DFT results

formula, space group, system, method, remark, result, experiment
V3NbFe2, P4/mmm, -, r2SCAN+rVV10, doubtful, calculated band gap 0.00 eV, -
KAuBa2Sb2, P-6m2, -, DFT (PBEsol), -, electronic DOS in a window of about ±0.4 eV centered on the Fermi energy 0.499 states/eV per atom, -
CdTe, R-3m, -, r2SCAN+D3(BJ), -, bulk modulus B 23 GPa, CdTe (F-43m): bulk modulus 42.4 GPa
La2Pd4GaAl3, P-4m2, "-3.6% uniaxial strain along [001], other dimensions held", MS-PBEl, doubtful, strain-induced change in total energy 11.36 meV/atom, -
BaSrScHfO6, F-43m, -, hybrid DFT (HSE06), -, enthalpy of formation -3.08 eV atom⁻¹, -
Ir4CoAl5, P4/mmm, biaxially strained by -1.2% in the (001) plane, DFT (r2SCAN), -, electronic DOS in a window of about ±0.2 eV centered on the Fermi energy 0.186 states/eV per atom; spin polarisation of the electronic states near the Fermi level 42.10 %; strain-induced change in total energy 3.994 meV/atom; average in-plane stress (tensile positive) -3.849 GPa, -
VNi6Ge6, P6/mmm, -, DFT (r2SCAN), -, electronic DOS in a window of about ±0.4 eV centered on the Fermi energy 0.464 states/eV per atom; spin polarisation of the electronic states near the Fermi level -9.37 %; shear modulus (VRH average) 77.70 GPa; E_VRH 201.1 GPa; elastic tensor component C11 240.0 GPa; elastic tensor component C12 106.0 GPa, -
Sb4Ta2O11, P-1, biaxially strained by -1.5% in the (001) plane, AK13, -, calculated band gap 3.24 eV, -
IrSnTe4, P2/m, -, rVV10, -, volume per atom 28.9 Å3/atom, -
TaNb6, I4/mmm, -, DFT (PBEsol), -, elastic tensor component C33 266.9 GPa; elastic tensor component C44 20.66 GPa; νH 0.417; vL (polycrystal) 4.787 km/s; transverse wave speed cT in a polycrystalline solid 1.804 km/s; Debye temperature derived from elastic moduli 234.6 K, -
Co2In2SnSb, R3m, -, DFT (r2SCAN), -, electronic DOS in a window of about ±0.2 eV centered on the Fermi energy 0.677 states/eV per atom; shear modulus (VRH average) 39.12 GPa; E_VRH 103.8 GPa; elastic tensor component C11 145.6 GPa; elastic tensor component C12 78.11 GPa; elastic tensor component C13 76.80 GPa, -
Mg5VO6, C2/m, -, PBEsol+DMFT, -, maximum long-time d-shell magnetic moment in the paramagnetic phase 2.922 μB; max. d-shell μ_inst 2.994 μB, -
NaMnPO5, P-1, +4.5% shear strain between [001] and [010], mBJ, -, magnetic moment per atom 0.00 μB/atom, -
K2LiAg3V2O8, P-4, "+2% biaxial strain in (001), no Poisson relaxation", GW (G0W0 from r2SCAN), -, calculated band gap 3.37 eV, -
Y2S2Se, Immm, -, TASK, -, directional harmonic mean hole mass ⟨1/mh*⟩⁻¹ 0.751 m_0, -
NaCdI3, R-3, +1% biaxial strain in the (0001) plane, hybrid DFT (HSE06), -, calculated lowest direct bandgap 3.351 eV; directional harmonic mean hole mass ⟨1/mh*⟩⁻¹ 1.058 m_0, -
Sn5Te7, P-3m1, -, r2SCAN+rVV10, -, enthalpy of formation -0.24 eV atom⁻¹, -
Ni3Sb4, C2/m, under 7.5 GPa, SCAN+rVV10, -, electronic DOS in a window of about ±0.2 eV centered on the Fermi energy 0.440 states/eV per atom, -
CaGeTe2, Imma, -, PET-OMAD-S (machine-learned potential), -, volume per atom 28.7 Å3/atom, -
CoPd4Zn, P4/mmm, -, DFT (PBEsol), -, volume per atom 13.6 Å3/atom, -
HfTa2Mn3, P4/mmm, -, DFT (PBEsol), -, volume per atom 14.3 Å3/atom, -
CuNi2Se4, C2/m, -, DFT (r2SCAN), -, calculated band gap 0.00 eV, -
Ca2RuAgO6, R3, -, DFT (PBEsol), -, volume per atom 12.5 Å3/atom, -
Pt3Hg5, Cmmm, -, DFT (PBEsol), -, enthalpy of formation 0.06 eV atom⁻¹, -
SrAuBi, I41md, -, r2SCAN+SOC, doubtful: it includes the strain energy of another functional's geometry, ΔE (vs. P-6m2 phase) 44.17 meV/atom, -
Zr2TiVS8, P-3m1, -, SevenNet-0+D3(BJ) (machine-learned potential), -, enthalpy of formation -1.34 eV atom⁻¹, -
VO2, Fmm2, -, HSE06+D3(BJ), -, volume per atom 10.1 Å3/atom, VO2 (P21/c): volume 9.79 Å³/atom (diffraction)
BeAg2PbSe4, I-4, -, DFT (r2SCAN), -, enthalpy of formation -0.37 eV atom⁻¹, -
Ti3Mo5, Cmmm, -, MACE-MPA-0 (machine-learned potential), without LO-TO splitting, highest phonon wavenumber at q = 0 (without LO–TO splitting) 255 cm⁻¹, -
ordered Sn0.5Ge0.5Se2, C2/m, -, r2SCAN+rVV10, -, median energy of optical excitations 4.371 eV, -
Y2ScAlO6, R-3, +1.6% strain applied along the [0001] axis, SevenNet-l3i5 (machine-learned potential), without LO-TO splitting, highest phonon wavenumber at q = 0 (without LO–TO splitting) 678 cm⁻¹, -
In4Ga2Se5S, P3m1, -, BLYP+D3(BJ), doubtful: it includes the strain energy of another functional's geometry, enthalpy of formation -0.56 eV atom⁻¹, -